Within DFT-PBEsol, SnSi$_{7}$C$_{8}$ (No. 6) is found to have an electron effective mass of 0.34 m_0.
Within DFT-PBEsol, thenardite (Na2SO4) (Fddd) (remark: doubtful) is found to have a harmonic average of the effective mass of holes over crystal directions of 4.133 m_0.
Within DFT-PBEsol, MgAl4SnN6 (Cm) is found to have an average distance from the Sn site to its 4 nearest neighbors of 2.077 Å.
Within PBE+D3(BJ), Hf$_{3}$ZrS$_{6}$Se$_{2}$ (No. 8) (ε$_{biax}$ = -1.2% in the (100) plane) is found to have a calculated min. direct gap of 0.232 eV.
Within PET-OMat-S (machine-learned potential), RuAsP (No. 31) is found to have a mean atomic volume of 15.9 Å^3/atom.
Within LDA (VWN), a 2D sheet of WS$_{2}$ (under an in-plane biaxial strain of +3%) is found to have a calculated energy band gap of 0.00 eV.
Within LAK, Ni$_{3}$Au$_{3}$InSn (No. 25) is found to have a net magnetic moment μ of 0.20 Bohr magnetons per atom.
Al$_{3}$B$_{4}$N$_{7}$ (No. 8) (at a pressure of 2 GPa) was studied in DFT (LDA), where its harmonic average of the effective mass of holes over crystal directions equals 1.188 m_0.
SiH (P-3m1) was studied in HSE06@PBE, where its calculated min. direct gap equals 2.870 eV.
HfTa$_{3}$C$_{4}$ (No. 221) (ε$_{biax}$ = +3% in the (111) plane, all other strains zero) was studied in RPBE, where its calculated energy band gap equals 0.00 eV.
Within DFT-PBE, Cd$_{7}$MgSe$_{8}$ (No. 156) is found to have a mean atomic volume of 29.8 Å^3/atom.
Within MACE-MPA-0 (machine-learned potential), Al$_{4}$Sb$_{3}$P (No. 215) (+1% strain applied along the [111] axis) is found to have a mean atomic volume of 27.3 Å^3/atom.
Within HSE06+D3(BJ), monoclinic HfO2 (P21/c) is found to have a calculated min. direct gap of 5.722 eV. As measured, it has a smallest direct gap of 5.61 eV (monoclinic, powder, 300 K, diffuse reflectance).
Cd$_{3}$Se$_{3}$O$_{10}$ (No. 4) (ε$_{biax}$ = -4.5% in the (010) plane) was studied in PET-MAD-S 1.6 (machine-learned potential), where its mean atomic volume equals 13.5 Å^3/atom. Measurements on unstrained Cd3Se3O10 (P21) find a volume of 14.24 Å³/atom (293 K, diffraction).
SiO2 (P6222) (-1% biaxial strain in the (11-20) plane) was studied in r2SCAN+D4, where its calculated min. direct gap equals 6.546 eV. Experiment gives unstrained SiO2 (P42/mnm) an optical gap of 8.75 eV (single crystal, 290 K, optical absorption threshold).
BeZnS$_{2}$ (No. 156) (ε$_{biax}$ = -3% in the (0001) plane) was studied in DFT-PBE, where its lowest zone-centre optic mode frequency (negative when imaginary) equals 112.9 cm^-1 and its average high-frequency dielectric constant equals 5.649.
Within GFN1-xTB (tight binding), W$_{4}$S$_{7}$Se (No. 156) is found to have a calculated energy band gap of 1.23 eV.
PdMnTe$_{2}$Se$_{2}$ (No. 10) was studied in PET-OMat-S (machine-learned potential), where its isotropic shear modulus μ (Hill approximation) equals 10.80 GPa and its Young's modulus E in the Hill approximation equals 29.29 GPa.
Sn$_{2}$SiGeO$_{8}$ (No. 71) was studied in DFT-PBEsol, where its calculated energy band gap equals 0.83 eV.
Within DFT-PBE, Fe$_{2}$Pt$_{3}$Mn$_{3}$ (No. 115) (remark: not the ground state) is found to have a spin polarization ratio near the Fermi energy of -23.74 % and a largest atomic spin magnetic moment of 3.482 Bohr magnetons.
NaLaTi2O6 (Fm-3m) was studied in DFT-HSE06, where its calculated energy band gap equals 3.22 eV.
LiSbS2 (R-3m) (+2% uniaxial strain along [11-20]) was studied in PBEsol+D3, where its mean atomic volume equals 19.8 Å^3/atom.
InGaO$_{3}$ (No. 161) was studied in DFT-PBE, where its mean atomic volume equals 11.5 Å^3/atom. In the lab, InGaO3 (P63/mmc) shows a volume of 11.42 Å³/atom (diffraction).
HfZrTa2Te8 (P2/m) (+2.4% uniaxial strain along [010], other dimensions held) was studied in PBE+D3(BJ), where its density of states N(E) averaged over approximately E$_{F}$ ± 0.4 eV equals 0.479 states/eV per atom, its strain energy equals 4.369 meV per atom and its stress along the uniaxial loading direction (positive for tension) equals 2.020 GPa.
Within WC, WHf$_{2}$SiO$_{8}$ (No. 6) (remark: doubtful: a missing or small moment may come from starting with too little spin, or none) is found to have a calculated energy band gap of 0.00 eV.
AuGaPAs (No. 160) was studied in PET-MAD-S 1.6 (machine-learned potential), where its bulk elastic modulus equals 76 GPa.
1T-NbSe$_{2}$ (ε$_{biax}$ = -1% in the (0001) plane) was studied in PBE+D3(BJ), where its density of states N(E) averaged over approximately E$_{F}$ ± 0.2 eV equals 0.532 states/eV per atom, its average band velocity magnitude at E$_{F}$ equals 5.329 10⁵ m/s, its strain energy equals 2.157 meV per atom and its average in-plane normal stress (+ tensile, − compressive) equals -1.801 GPa.
Within DFT (LDA), Ba$_{2}$HfTiO$_{6}$ (No. 123) (remark: doubtful: the cells may differ in a second way, such as a distortion that only some of them made, so their differences needn't come from the stated change) is found to have a mean atomic volume of 13.2 Å^3/atom.
Within DFT-PBEsol, pyrochlore Sb$_{2}$Mn$_{2}$O$_{7}$ (remark: not the ground state) is found to have an isotropic shear modulus μ (Hill approximation) of 87.16 GPa, a Young's modulus E in the Hill approximation of 227.4 GPa, an elastic constant C$_{11}$ of 313.2 GPa, an elastic constant C$_{12}$ of 134.0 GPa, an elastic constant C$_{44}$ of 85.58 GPa and a largest atomic spin magnetic moment of 2.358 Bohr magnetons.
Within MACE-MPA-0 (machine-learned potential), α-NiS (ε$_{biax}$ = +2% in the (0001) plane, all other strains zero) (remark: without LO-TO splitting) is found to have a maximum zone-center phonon frequency (no LO-TO splitting) of 249 cm^-1. In experiments on unstrained NiS (R3m), the highest zone-centre phonon is 370 cm⁻¹ (Raman).
Within DFT (LDA), demicheleite-(Cl) (BiSCl) (ε$_{biax}$ = +1% in the (001) plane) is found to have a mean atomic volume of 24.5 Å^3/atom. As measured, unstrained BiSCl (Pnma) has a volume of 25.33 Å³/atom (diffraction).
Within DFT-r2SCAN, 3C-SiC (No. 216) (+3.6% strain applied along the [110] axis) is found to have a strain energy of 19.01 meV per atom and a stress along the uniaxial loading direction (positive for tension) of 16.03 GPa.